Computed values

crystal, symmetry, case, method, remark, heat of formation [eV per atom], measured
trigonal TaW₃CN₃, "P3m1, #156", -, DFT-r2SCAN, -, -0.4, -
rhombohedral Zn₂HfGeO₆, "R3, #146", -, DFT-PBE, -, -2.1, -
orthorhombic Cs₂SnBr₃I₃, "Fmm2, #42", -, PBE+D3(BJ), doubtful: it includes the strain energy of another functional's geometry, -1.4, -
orthorhombic ordered Cd₀.₇₅Zn₀.₂₅Te₀.₇₅Se₀.₂₅, "Amm2, #38", -, AM05, -, -0.3, -
Mo6CoNiB6, C2/m, -, DFT-PBEsol, -, -0.6, -
Sn3GeSe8, P-3m1, -, PET-OMat-S+D3(BJ) (machine-learned potential), -, -0.3, -
tetragonal YScAl₂N₄, "I4̄m2, #119", -, MACE-MPA-0+D3(BJ) (machine-learned potential), -, -1.5, -
monoclinic ordered In₀.₄Al₀.₆As, "C2, #5", -, vdW-DF, -, -0.5, -
rhombohedral ordered CdS₀.₂Te₀.₈, "R3m, #160", -, DFT (LDA), -, -0.4, -
monoclinic Ca₃MgCl₈, "C2/m, #12", -, PBE+D3(BJ), -, -2.4, -
tetragonal CsRb₂TaO₈, "I4̄2m, #121", -, MACE-MPA-0 (machine-learned potential), -, -1.6, -
PdSn4, Ccce, -, DFT-PBEsol, -, -0.3, formation enthalpy -0.2798 eV/atom
BaCaTiRuO6, Pmmm, -, DFT-PBE, -, -2.4, -
tetragonal ZrGeO₄ (zirconium orthogermanate), "I4̄m2, #119", -, DFT-PBEsol, -, -2.5, -
tetragonal AgTe₂Se, "I4/mmm, #139", -, SevenNet-0 (machine-learned potential), -, -0.1, -
monoclinic AgPS₃, "C2/m, #12", -, DFT-PBE, -, -0.2, -
Mn3Fe3Sb2P, P-6, -, DFT-r2SCAN, -, -0.1, -
orthorhombic argentic fluoride, -, "freestanding sheet, 1-layer", r²SCAN+D3(BJ), -, -1.1, -
monoclinic ordered WS₁.₅Se₀.₅, "Pm, #6", -, PBE+D3(BJ), -, -0.8, -
orthorhombic ordered Sn₀.₅Si₀.₅O₂, "Pmn2₁, #31", -, PBE+D3, doubtful: it includes the strain energy of another functional's geometry, -2.0, -
tetragonal ordered Cs₂Na₀.₅Li₀.₅SbCl₆, "I4/mmm, #139", -, DFT-PBEsol, -, -1.6, -
rhombohedral PdAu, "R3̄m, #166", -, PET-MAD-S 1.6 (machine-learned potential), -, -0.1, -
monoclinic Mo₃Al₃Si₂Ge, "C2, #5", -, DFT-r2SCAN, -, -0.4, -
AlInGaPSb2, C2221, -, DFT (LDA), -, -0.2, -
BaSr3Cu2O6, C2, -, DFT-PBEsol, -, -2.1, -
TaW2Mo2, C2/m, -, PET-OMat-S (machine-learned potential), -, -0.1, -
orthorhombic ordered Sn₀.₂₅Si₀.₇₅, "Pmma, #51", -, DFT-PBE, doubtful: it includes the strain energy of another functional's geometry, 0.1, -
monoclinic In₆Te₃Se₂S, "Cm, #8", -, PET-OMat-S+D3(BJ) (machine-learned potential), -, -0.4, -
orthorhombic KCNS, -, -, r²SCAN+rVV10, -, -0.6, "formation enthalpy -200.16 kJ/mol, or -0.51863 eV/atom (298 K)"
TiZrSn2S8, C2/m, -, SCAN, doubtful: it includes the strain energy of another functional's geometry, -1.0, -
monoclinic ordered Ge₀.₅Si₂.₅N₄, "Pm, #6", -, DFT-r2SCAN, -, -1.1, -
tetragonal CdFeO₂, "I4₁22, #98", -, DFT-PBE, -, -0.9, -